First-principles data

compound	space group	case	theory	remark	result	expt.
alpha-Ti	P63/mmc	-	DFT (PBE)	-	lattice constant a 2.939 Å; lattice constant c 4.651 Å	a = 2.95, c = 4.683 Å (α, hcp, commercially pure)
tetradymite-type Sb₂SeTe₂	#166	2D form, 1-layer slab	DFT-LDA	-	calculated smallest direct gap 0.889 eV	bulk Sb2SeTe2 (R-3m): band gap = 0.34 eV (296 K, optical transmission)
fcc Co	-	substitutional Ni impurity, 6.25% Ni doping	DFT (PBEsol)	-	density of states within about 0.4 eV of the Fermi level 1.156 states/eV per atom; spin polarisation near the Fermi level -60.35 %; net spin moment of the cell 24.66 μB; largest spin moment on one atom 1.614 μB	-
KCsClI	#123	-	HSE03	-	calculated band gap 4.8 eV	-
ZrHfSiGeO₈	#82	-	DFT-LDA	doubtful: it includes the strain energy of another functional's geometry	formation energy -3.2 eV/atom	-
Sb₄Se₃Te₃ (010) surface	#12	8.3-Å-thick slab	DFT (PBE)	-	calculated band gap 1.1 eV	bulk Sb2Se1.5Te1.5 (alloy): optical gap = 0.09 eV (optical properties)
ZrLi₂TeO₆	#146	Mg-for-Li substitution (site 1 of 2), 1/8 substitution	DFT (r2SCAN)	-	lattice constant a 5.185 Å; lattice constant c 14.01 Å; mean distance from the doped site to its 3 nearest neighbours 2.027 Å; change in volume per atom 1.767 %	-
InAlY₂N₄	#160	neutral Al-on-In antisite defect, simulation box of 32 atoms	DFT (PBEsol)	-	mean outward shift of the defect site's first shell of neighbours -0.114 Å; largest shift of a host atom 0.468 Å	-
Ta₂LiKO₆	#146	neutral Li-on-Ta antisite defect (site 1 of 2), pure-element reservoirs, 30-atom supercell	SevenNet-0 (machine-learned potential)	-	formation energy 11.4 eV	-
Al₃GaB₂P₆	#8	Ni-for-Al substitution (site 2 of 3), 1/9 substitution	DFT (PBE)	-	net spin moment of the cell 0.925 μB; largest spin moment on one atom 0.321 μB	-
MgGeN₂	#156	neutral Mg-on-Ge antisite defect, simulation box of 36 atoms	DFT (PBEsol)	-	largest shift of a host atom 0.180 Å	-
AlSc₃N₄ (112̄0) surface	#166	7.8-Å-thick slab	DFT (r2SCAN)	-	electron affinity 2.9 eV	-
Zn₄TeSSe₂	#8	-	DFT (PBEsol)	-	density 5.260 g/cm³; mean distance to the nearest neighbour 2.400 Å; lattice constant a 13.31 Å; lattice constant b 4.017 Å; lattice constant c 6.949 Å; β of the conventional cell 100.1 °	-
Sn4SSe7	C2	-	PET-MAD-S 1.6 (machine-learned potential)	-	formation energy -0.4 eV/atom	-
HfTi3N4	C2/m	(010) surface, 7.7 Å film	DFT (PBE)	-	surface energy 2.7 J/m2	-
Sn₃S₅Se	#156	-	SevenNet-l3i5+D3(BJ) (machine-learned potential)	-	elastic constant C44 9.77 GPa	-
VCo2Si	Fm-3m	(110) surface, 4.0 Å film	DFT (PBE)	-	density of states within about 0.2 eV of the Fermi level 0.932 states/eV per atom; largest spin moment on one atom 0.277 μB	-
W2SeTe3	Pm	As substituting for Te (site 1 of 6), 1 in 12	rev-vdW-DF2	doubtful: it includes the strain energy of another functional's geometry	substitution energy 0.6 eV	-
Ge2SSe	-	neutral Ge vacancy (next to 2 S and 1 Se) in a sheet, 32-atom cell	revPBE	-	work function 4.6 eV	-
NiCo₂Fe₂ (001) surface	#12	5.5-Å-thick slab	vdW-DF-C09	-	density of states within about 0.2 eV of the Fermi level 1.432 states/eV per atom; spin polarisation near the Fermi level -76.00 %; largest spin moment on one atom 2.990 μB	-
SnZn₂GeO₆	#146	neutral Sn-site vacancy, simulation box of 40 atoms	DFT (PBE)	-	calculated widest gap near the Fermi level 1.343 eV; calculated gap between filled and empty levels 0.000 eV	-
ZrHfS₄ (010) surface	#11	7.5-Å-thick slab	hybrid DFT (HSE06)	-	calculated smallest direct gap 2.058 eV	-
stishovite (SiO2)	P42/mnm	neutral C interstitial, 24-atom cell, O-rich	DFT-LDA	doubtful: it includes the strain energy of another functional's geometry	formation energy 9.1 eV	-
MgCuSn	F-43m	neutral Sn vacancy, 24-atom cell, from the pure elements	PET-OMAD-S (machine-learned potential)	-	formation energy 2.3 eV	-
α-Zr	P63/mmc	(10-11) surface, 12.1 Å film	DFT (PBEsol)	-	density of states within about 0.2 eV of the Fermi level 1.405 states/eV per atom	-
Hg2ZnTe3	Cc	-	DFT (PBEsol)	-	density 7.323 g/cm³; mean distance to the nearest neighbour 2.693 Å; lattice constant a 7.769 Å; lattice constant b 13.51 Å; lattice constant c 7.779 Å; β of the conventional cell 109.3 °	-
WTaN₂ (112̄0) surface	#156	4.6-Å-thick slab	DFT (PBEsol)	doubtful: it includes the strain energy of another functional's geometry	surface energy 1.7 J/m2	-
TiZrO₄ (001) surface	#88	7.8-Å-thick slab	DFT (PBE)	-	electron affinity 4.3 eV	-
PtPdGe₂	#31	-	DFT (PBEsol)	-	formation energy -0.5 eV/atom	-
Al₃Ga₃N₅P	#156	-	DFT (PBEsol)	-	density of states within about 0.4 eV of the Fermi level 0.068 states/eV per atom	-
AgBiOCl2	Cmcm	sheet, 2 layers	HSE06@PBE	doubtful: the cells may differ in a second way, such as a distortion that only some of them made, so their differences needn't come from the stated change	calculated smallest direct gap 2.633 eV	-
Zn6SSe3Te2	P3m1	-	DFT (PBEsol)	-	calculated widest gap near the Fermi level 0.243 eV; calculated gap between filled and empty levels 0.243 eV	-